HSE run on AgCNS (R3m, No. 160) finished: volume per atom = 23.5 Å³/atom; vs measured: AgCNS (C2/c): volume 17.71 Å³/atom (diffraction)
SG4 run on Ti₃SbGa₂N₂ (P3m1, No. 156) finished: near-Fermi-level density of states (DOS, window half-width ≈ 0.2 eV) = 0.528 states/eV per atom
HSE run on CsLaS₂ (R3m, No. 160) finished: theoretical Eg (direct) = 3.647 eV
GGA-PBEsol run on MgCdHgSnO₄ (Cm, No. 8) finished: volume per atom = 14.9 Å³/atom
GGA-PBEsol run on SiO₂ (Ibam, No. 72) finished: lowest zone-center optical phonon frequency (negative if imaginary) = -41.21 1/cm, relative permittivity εr (electronic contribution, averaged over directions) = 2.423, long-wavelength refractive index n∞ averaged over polarisation directions = 1.556; vs measured: SiO2 (amorphous, silica glass): refractive index 1.459 (fibre); SiO2 (α-quartz, P3121): electronic permittivity 2.4
r²SCAN run on AgSO₃ (P2₁/m, No. 11) finished: electron band mass = 1.11 m₀
PET-MAD-S 1.6 (machine-learned potential) run on HfNbN₂ (Pmm2, No. 25) finished: lowest zone-center optical phonon frequency (negative if imaginary) = 166.0 1/cm
HSE run on KNbO₃ (P4mm, No. 99), ε_[001] = -3%, uniaxial finished: theoretical band gap = 2.91 eV
GGA-PBEsol run on Sr₂GeSe₃ (P3̄m1, No. 164) finished: bulk elastic modulus = 51 GPa
N12 run on In₂PBi (R3m, No. 160) (remark: without LO-TO splitting) finished: highest optical phonon frequency at Γ = 305 1/cm
HSE06+D3(BJ) run on Ge₂S₃Se (P3̄m1, No. 164) finished: theoretical Eg (direct) = 1.206 eV, harmonic average of the effective mass of holes over crystal directions = 0.483 m₀
PBEsol+DMFT run on RuGa₂ (Fddd, No. 70) finished: largest persistent d-electron local moment in the paramagnet = 0.000 Bohr magnetons, largest instantaneous d-electron local moment = 1.461 Bohr magnetons
r²SCAN run on NbTiVSi₆ (Fmm2, No. 42) finished: dimensionless electron–phonon coupling λel-ph = 0.442, electron mean free path λ (300 K) = 6.223 nm
GGA-PBEsol run on Y3TaSe7 (Cmcm) finished: Hill shear modulus = 25.31 GPa, VRH-averaged elastic modulus E = 67.71 GPa, Poisson's ratio (Hill) = 0.338, speed of sound (longitudinal, polycrystalline) = 4.192 km s⁻¹, isotropic aggregate VS = 2.075 km s⁻¹
r²SCAN run on ZnSe (P63/mmc) finished: volume per atom = 19.0 Å³/atom; vs measured: ZnSe (F-43m): volume 22.55 Å³/atom (diffraction)
GGA-PBEsol run on TaRh₃Zn₂ (P4/mmm, No. 123) finished: volume per atom = 14.1 Å³/atom
HSE run on SrSc₃Zn₂ (P4/mmm, No. 123) (remark: doubtful: it includes the strain energy of another functional's geometry) finished: enthalpy of formation = -0.10 eV atom⁻¹
r²SCAN-L run on SrRuRhP₂ (I4̄m2, No. 119) finished: volume per atom = 18.7 Å³/atom
r²SCAN+D3(BJ)-ATM run on K2TeCl4I2 (I4/mmm), at 4.5 GPa finished: lowest zone-center optical phonon frequency (negative if imaginary) = -76.34 1/cm, relative permittivity εr (electronic contribution, averaged over directions) = 4.678, long-wavelength refractive index n∞ averaged over polarisation directions = 2.163, optical birefringence (extraordinary minus ordinary) = 0.379
r²SCAN run on HgBeC₄N₄S₄ (I4̄, No. 82) finished: theoretical band gap = 2.87 eV
r²SCAN run on In₄AsPSb₂ (Cm, No. 8) finished: volume per atom = 30.9 Å³/atom
r²SCAN run on MgRh₅ (R32, No. 155), under 3 GPa finished: near-Fermi-level density of states (DOS, window half-width ≈ 0.2 eV) = 1.352 states/eV per atom
HSE run on NbAu₂Ag (P4/mmm, No. 123) finished: volume per atom = 17.4 Å³/atom
r²SCAN run on LaAlPAs (R3m), on the lattice of TlAlPAs finished: mean nearest-neighbour (NN) spacing = 2.455 Å, average La-site bond length (4 nearest neighbors) = 2.688 Å
GGA-PBEsol run on Ru5Ge (P2/m) (remark: doubtful: it relaxed to a cell whose proportions differ from the given one's by over 8%) finished: enthalpy of formation = 0.07 eV atom⁻¹
r²SCAN run on Ti₂WNi (Fm3̄m, No. 225), uniaxial [001] strain of +1.5%, laterally clamped finished: mean nearest-neighbour (NN) spacing = 2.675 Å, distance from titanium to the closest atom in its first coordination shell = 2.675 Å, maximum first-shell Ti–neighbour separation r_max = 2.675 Å
r²SCAN run on InGaZnO₄ (R3m, No. 160), ε_biax = -2% in the (0001) plane finished: strain energy = 9.343 meV/atom, average of the two in-plane principal stresses (tension taken as positive) = -6.492 GPa
r²SCAN run on Sn2PbSi (C2/m) finished: volume per atom = 32.3 Å³/atom
HSE12 run on In₂Ga₂N₃Sb (R3m, No. 160) finished: near-Fermi-level density of states (DOS, window half-width ≈ 0.2 eV) = 0.176 states/eV per atom
r²SCAN+rVV10 run on CuCrSe₂ (R3m, No. 160), under 15 GPa finished: near-Fermi-level density of states (DOS, window half-width ≈ 0.2 eV) = 0.067 states/eV per atom, spin polarisation near the Fermi level = 67.92 %, largest local magnetic moment (spin contribution) = 2.875 Bohr magnetons
BLYP run on Tl₂KGaF₆ (Fm3̄m, No. 225) finished: theoretical band gap = 4.65 eV
HSE run on CaPdCuGe₂ (I4̄m2, No. 119) (remark: doubtful: it includes the strain energy of another functional's geometry) finished: enthalpy of formation = -0.57 eV atom⁻¹